DFT results

| compound | space group | functional | low-frequency dielectric constant | measured |
|---|---|---|---|---|
| SrTa2O6 | Pbcn | HSE06 | 14.8 | SrTa2O6 (phase not stated): static permittivity 110 |
| Gd2MgO6Zr | Ibca | HSE06 | 19.6 | - |
| CFLaO3 | P-62c | r2SCAN | 11.9 | - |
| O4SmTa | C2/c | r2SCAN | 19.1 | - |
| GeHo2MgO6 | P21/c | HSE06 | 16.0 | - |
| NdO12Sm2Ta3 | C2/c | r2SCAN | 19.4 | - |
| Y3BiO6 | P-1 | r2SCAN | 16.9 | - |
| O5Sc2Zr | Cmcm | HSE06 | 13.0 | - |
| CaNdNiTaO6 | Pc | r2SCAN+U, with HSE06's ε∞ | 19.4 | - |
| La6MgO4(PO4)4 | P-1 | HSE06 | 16.8 | - |
| GaAl(BO3)2 | R-3 | r2SCAN | 9.0 | - |
| Ba8O48Ta14TcW | P312 | r2SCAN, with HSE06's ε∞ | 15.4 | - |
| monoclinic LaNbO4 | - | r2SCAN | 23.7 | static permittivity 20 (ceramic, microwave frequency) |
| NdTbGaAlO6 | P21 | HSE06 | 18.4 | - |
| BaO6Ta2 | P-31m | r2SCAN | 15.4 | BaO6Ta2 (phase not stated): static permittivity 22 (film) |
| Sr3Al3TaSi2O14 | P321 | HSE06 | 11.0 | - |
| Ca2DyO6Ta | Pc | r2SCAN | 38.5 | Ca(Dy0.5Ta0.5)O3 (alloy, perovskite, P21/c): static permittivity 30 (ceramic, microwave frequency) |
| AlLuO3 | Pnma | HSE06 | 15.7 | AlLuO3 (orthorhombic, Pnma): static permittivity 12 (film, accumulation capacitance) |
| Pb2ZrTiO6 | P4mm | HSE06 | 90.3 | PbZr0.5Ti0.5O3 (tetragonal perovskite, mainly c-axis oriented, slight rhombohedral content, P4mm): static permittivity 250 (film, along c, 300 K, LCR meter) |
| AlO3Sc | Pnma | HSE06 | 11.6 | - |
| La2O6W | P212121 | HSE06 | 21.0 | - |
| CeTh7O16 | Fm-3m | r2SCAN | 22.2 | - |
| O24PtSn8Sr7 | P4mm | r2SCANh | 22.4 | - |
| Ca2ErO6Ta | R3 | r2SCAN | 18.2 | Ca(Er0.5Ta0.5)O3 (alloy, perovskite, P21/c): static permittivity 26 (ceramic, microwave frequency) |
| Bi2MgO4 | P42/mbc | r2SCAN | 12.7 | - |
| Bi3Mn2S7SbSe | Cm | r2SCAN+rVV10, with PBEsol+U's ε∞ | 53.9 | - |
| AlGe2Hf3LaO18Sr5 | Cm | r2SCAN | 24.1 | - |
| calcium ferrite-type MgAl2O4 | Pnma | HSEsol | 14.5 | MgAl2O4 (Fd-3m): static permittivity 8.75 (microwave dielectric measurement) |
| O5SrTi2 | Cmcm | r2SCAN | 17.6 | - |
| Al2LuO6Y | Pmn21 | r2SCAN | 16.5 | - |
| Ga2O7Th2 | Fd-3m | r2SCAN | 27.2 | - |
| In5O18Sc3Sn2Zn2 | P3 | r2SCAN | 15.0 | - |